First-principles data

[PBE+D3(BJ)] cubic BaF2 in Fm-3m, at 6 GPa: mean atomic volume = 18 Å³ per atom; vs lab value: BaF2 (Fm-3m) at ambient pressure: volume 19.86 Å³/atom (diffraction)
[DFT-r2SCAN] TiAlCN in No. 156, on the lattice of AlWCN: average nearest-neighbor distance = 1.948 Å, average Ti-site bond length (4 nearest neighbors) = 2.001 Å
[DFT-PBE] AuK3O in No. 221: mean atomic volume = 30 Å³ per atom; vs lab value: volume 28.78 Å³/atom (diffraction)
[DFT-r2SCAN] Al2RhNi in No. 123: bulk modulus B = 194 GPa